{"formula": "Pb3ZrNb2O9", "sg": "P4mm", "xc": "optB88-vdW", "calculated bandgap [eV]": 0.0}
{"formula": "8H-SiC", "sg": "P63mc", "experiment": "band gap = 2.86 eV (8H, indirect, exciton gap)", "xc": "hybrid DFT (HSE06)", "calculated bandgap [eV]": 2.7}
{"formula": "VSn2S6", "case": "2D slab, in-plane strain: +1%, biaxial", "xc": "DFT-PBE", "remark": "doubtful", "calculated bandgap [eV]": 0.0}
{"formula": "C2Si", "sg": "P3m1", "xc": "PBE0@PBE", "calculated bandgap [eV]": 2.9}
{"formula": "SnZnTe2", "sg": "I4/mcm", "xc": "DFT (r2SCAN)", "calculated bandgap [eV]": 0.0}
{"formula": "ordered GeSe0.75S0.25", "sg": "Cmc2_1", "experiment": "GeSe0.75S0.25 (alloy, Pnma): band gap = 1.27 eV (nanostructure, diffuse reflectance)", "xc": "DFT (r2SCAN)", "calculated bandgap [eV]": 1.0}
{"formula": "PbSe (lead(II) selenide)", "case": "2D slab, in-plane strain: +1%, biaxial", "xc": "DFT-PBEsol", "calculated bandgap [eV]": 1.2}
{"formula": "GeSi4C4Sn", "sg": "Imm2", "case": "+3% biaxial strain in the (001) plane", "xc": "DFT-PBEsol", "calculated bandgap [eV]": 0.0}
{"formula": "NaSbSeTe", "case": "2D slab, uniaxial ε = +2.4% along the shortest lattice translation", "xc": "r2SCAN+D3(BJ)", "calculated bandgap [eV]": 0.4}
{"formula": "RuBC", "sg": "P-6m2", "xc": "DFT-PBE", "calculated bandgap [eV]": 0.0}
{"formula": "NbRu3O8", "sg": "Cmmm", "case": "ε_[100] = -4.5%, uniaxial", "xc": "revPBE", "calculated bandgap [eV]": 0.0}
{"formula": "TiAuCu2", "sg": "P4/mmm", "xc": "DFT (LDA)", "calculated bandgap [eV]": 0.0}